compound  space group  system  functional  remark  result  expt.
Ag3Cu3Sn2  Pmm2  at 2.5 GPa  AM05  -  calculated band gap 0.00 eV  -
Ge<sub>6</sub>MnNi<sub>2</sub>Zr<sub>3</sub>  Immm  -  GGA-PBE  -  formation energy -0.56 eV per atom  -
bcc Fe  Im-3m  -  GGA-PBE  -  density of states within about 0.2 eV of the Fermi level 0.965 states/eV per atom; mean Fermi velocity 3.970 10⁵ m/s; spin polarisation near the Fermi level 45.85 %; largest spin moment on one atom 2.200 μB  ordered moment = 2.2 μB (for Fe, polarized neutron diffraction)
AuInTe<sub>2</sub>  P-6m2  at p = 2 GPa  GGA-PBEsol  -  density of states within about 0.4 eV of the Fermi level 0.455 states/eV per atom  -
Fe<sub>2</sub>Ni<sub>5</sub>Pt  Pmmm  -3% biaxial strain parallel to (001), zero out-of-plane strain  PET-OMat-S (machine-learned potential)  -  energy relative to the unstrained cell 20.61 meV/atom; mean in-plane stress, positive in tension -10.55 GPa  -
AsB<sub>2</sub>Sb  P3m1  -2.4% biaxial strain parallel to (0001), zero out-of-plane strain  PET-OMAD-S (machine-learned potential)  without LO-TO splitting  highest zone-center phonon frequency 681 cm⁻¹  -
MgZn7O8  P3m1  -  GGA-PBEsol  -  mean electron effective mass 0.17 electron masses  -
KNaO  F-43m  -  GGA-PBE  -  lowest optical phonon at the zone centre (negative if imaginary) 183.0 cm⁻¹  -
Ca2FeMoBi4  P-4m2  at 6 GPa  GGA-PBE  -  volume 24.0 Å³ per atom  -
Mo<sub>2</sub>SeTe<sub>3</sub>  P3m1  -  PBE+D3(BJ)  -  lowest optical phonon at the zone centre (negative if imaginary) 30.89 cm⁻¹  -
Li2Zn  P6/mmm  -  GGA-PBEsol  -  elastic constant C13 9.03 GPa; elastic constant C33 103.8 GPa; elastic constant C44 10.81 GPa; Poisson's ratio (Hill average) 0.253; longitudinal speed of sound in a polycrystal 4.475 km/s; transverse speed of sound in a polycrystal 2.574 km/s  -
B2 CoFe  Pm-3m  -  EAM (force field)  -  volume 11.4 Å³ per atom  volume = 11.66 Å³/atom (diffraction)
GeBi2S2Te2  I-4m2  -  GGA-PBE  -  formation energy -0.08 eV per atom  -
Ba3MgNb2O9  P-3m1  at 7.5 GPa  r²SCAN  -  change in volume -4.578 %  -
GeNi<sub>4</sub>Si  Pmn2<sub>1</sub>  [010] axis strained by +2%, remaining dimensions unchanged  PET-MAD-S 1.6 (machine-learned potential)  -  energy relative to the unstrained cell 2.169 meV/atom; uniaxial stress, positive in tension 3.025 GPa  -
AlBN<sub>2</sub>  P-6m2  at p = 1.5 GPa  PBE+D3(BJ)  -  lattice constant a 2.864 Å; density 2.357 g/cm³; mean distance to the nearest neighbour 1.653 Å; shortest distance from Al to its first shell of neighbours 1.653 Å; longest distance from Al to its first shell of neighbours 1.653 Å; change in volume -5.080 %  -